Calculated properties

CoNiB₂ (Amm2, no. 38) by HSE12s => cell volume per atom 7.6 A^3/atom
MgSeO₄ (magnesium selenate) (I4̄, no. 82) by DFT-r2SCAN => energy per atom referenced to the Cmcm structure 74.34 meV per atom
zircon-type scandium vanadate by DFT-PBEsol (remark: without LO-TO splitting) => top zone-centre optical mode 924 1/cm; vs measured: highest zone-centre phonon 914.2 cm⁻¹ (powder, Raman)
TaWMoRh (P4mm, no. 99) by DFT-r2SCAN => theoretical density 14.79 g/cm3, average distance from each atom to its closest neighbor 2.700 Å, a 3.191 Å, length of lattice vector c 6.217 Å, average nearest-neighbor distance at the 14-coordinate W site 2.921 Å